First-principles data

r2SCAN+U shifted to the HSE06 gap gives monoclinic Al2CrO5 (aluminum chromium oxide) [C2/c] a refractive index along the b axis at 589 nm of 2.34, a principal refractive index at 589 nm (axis inclined 23° to c) of 2.34 and a real part of the refractive index at 589 nm with the electric field 44° off the a axis of 2.73.
r2SCAN meta-GGA predicts that cubic CuCo5S8 (copper cobalt sulfide) [F-43m] has a C11 of 192 GPa, a C12 of 77.9 GPa and a C44 of 56.1 GPa.
r2SCAN meta-GGA gives orthorhombic SnCuSbS4 [Imma] a solar absorptance of an opaque sample of 66 %, a VLT (10 nm film) of 47 %, a bandwidth of hyperbolic dispersion of 0.00 eV and a ⟨ε2^inter⟩ (800–2500 nm) of 4.9.
r2SCAN meta-GGA predicts that LiDySe2 [R-3m] has an average partial charge on lithium by Bader partitioning of 0.91 e, an average partial charge on dysprosium by Bader partitioning of 1.88 e and an average partial charge on selenium by Bader partitioning of -1.40 e.
r2SCAN meta-GGA gives Ti2FePt [P4/mmm] a spectral reflectance R(λ) at 450 nm of 46 %, a spectral reflectance R(λ) at 550 nm of 49 %, a spectral reflectance R(λ) at 633 nm of 54 % and a spectral reflectance R(λ) at 650 nm of 55 %.
r2SCAN+U shifted to the HSE06 gap predicts that monoclinic BaWF7 (barium tungsten fluoride) [P21/m] has a computed offset of the absorption onset above the band gap of 3.24 eV, a photon energy at which the direct absorption coefficient reaches 10 μm⁻¹ of 6.30 eV, a linear absorption coefficient (direct transitions, 589 nm) of 0.73 per μm and a theoretical maximum power conversion efficiency of a 0.5 μm thick solar cell from direct absorption of 2.3 %.
r2SCAN meta-GGA predicts that Hf2NiPt5 [Pbam] has a Ni quadrupolar coupling constant CQ (absolute value) of 8.71 MHz and a highest zero-field quadrupole resonance frequency of the Ni nuclei of 4.36 MHz.
Experimentally, C2H6N3O4PS (Cc) has a volume of 10.65 Å³/atom (120 K, diffraction). r2SCAN+rVV10 gives C2H6N3O4PS [Cc] an atomic volume of 10.4 Å^3/atom.
r2SCAN meta-GGA predicts that orthorhombic SrGe2B2O8 [Pnma] has an EFG Vzz (Sr) of 3.10 ×10²¹ V/m², an electric field gradient asymmetry η at the strontium nucleus of 0.51, a Sr quadrupolar coupling constant CQ (absolute value) of 22.8 MHz, a highest zero-field quadrupole resonance frequency of the Sr nuclei of 3.72 MHz, an EFG Vzz (Ge) of -2.62 ×10²¹ V/m² and an electric field gradient asymmetry η at the germanium nucleus of 0.89.
r2SCAN meta-GGA gives rhombohedral intermetallic La2Ag12Al5 [R-3m] an Al 3p electron count per atom (filled states) of 2.5 and a centre of gravity of the occupied Al 3p states with respect to the Fermi energy of -3.38 eV.
HSE06 hybrid DFT gives monoclinic C4H10Cl2N10Zn [C2/c] a computed min. direct gap of 5.75 eV and a computed E_gap with SO coupling of 5.73 eV.
r2SCAN meta-GGA gives tetragonal Zr2Sr2Sb2OF2 [I4/mmm] an average partial charge on strontium by Bader partitioning of 1.61 e, an average partial charge on zirconium by Bader partitioning of 1.56 e, an average partial charge on antimony by Bader partitioning of -1.57 e, an average partial charge on oxygen by Bader partitioning of -1.44 e and an average partial charge on fluorine by Bader partitioning of -0.89 e.
r2SCAN+rVV10 gives BaEr2Te4 [Pnma] (remark: 4f levels left out) a pressure coefficient of the band gap dE_g/dP of -72.6 meV/GPa, a computed band-gap deformation potential dE_g/d ln V of 3.33 eV, a computed volume deformation potential of the minimum direct band gap of 3.33 eV and a B of 45.8 GPa.
r2SCAN meta-GGA gives rhombohedral intermetallic ScMgAu4Al2 [R-3m] a total DOS at the Fermi energy calculated with SOC of 0.36 per eV per atom.
r2SCAN meta-GGA gives NiRuZnAl [F-43m] a minimum Ni–Al interatomic distance of 2.53 Å, a minimum Ni–Zn interatomic distance of 2.53 Å and a minimum Ru–Zn interatomic distance of 2.53 Å.
r2SCAN+U gives trigonal NaCe2Br6 (sodium cerium bromide) [P-31m] an in-plane electron effective mass m*ab of 9.2 m_0.
r2SCAN meta-GGA gives hexagonal intermetallic YPt3Ga2 [P6/mmm] an EFG Vzz (Ga) of -8.25 ×10²¹ V/m², an electric field gradient asymmetry η at the gallium nucleus of 0.00, a Ga quadrupolar coupling constant CQ (absolute value) of 34.1 MHz and a highest zero-field quadrupole resonance frequency of the Ga nuclei of 17.1 MHz.
r2SCAN+rVV10 gives monoclinic Ba3Zn2Bi2Sb2 (barium zinc bismuth antimonide) [C2/m] a C11 of 62.8 GPa, a C12 of 22.9 GPa, a C13 of 15.5 GPa, a C22 of 59.8 GPa, a C23 of 32.2 GPa and a C33 of 58.2 GPa.
r2SCAN+rVV10 gives tetragonal Ag2PoI4 [I4/m] a VB1–VB2 splitting of 0.47 eV.
r2SCAN meta-GGA predicts that rhombohedral Ba7GaB6O18 [R-3] has a C15 of 1.1 GPa.
r2SCAN meta-GGA predicts that CaY4Se5 [I4/m] has a minimum Y–Se interatomic distance of 2.87 Å and a minimum Ca–Se interatomic distance of 2.89 Å.
r2SCAN meta-GGA predicts that monoclinic Au4InGe (gold indium germanide) [C2/m] has an average partial charge on gold by Bader partitioning of -0.33 e, an average partial charge on indium by Bader partitioning of 0.84 e and an average partial charge on germanium by Bader partitioning of 0.49 e.
r2SCAN+rVV10 predicts that monoclinic TiTeSe4 [C2/m] has a modulus of rigidity of 22.2 GPa, a Young's modulus (Y) of 54.5 GPa, a Poisson coefficient of 0.23, a mass density of 5.40 g/cm³, a B of 26.1 GPa and a universal anisotropic index of 3.6.
HSE06 hybrid DFT gives GeTa2Te4 [P21/c] a computed bandgap of 0.13 eV.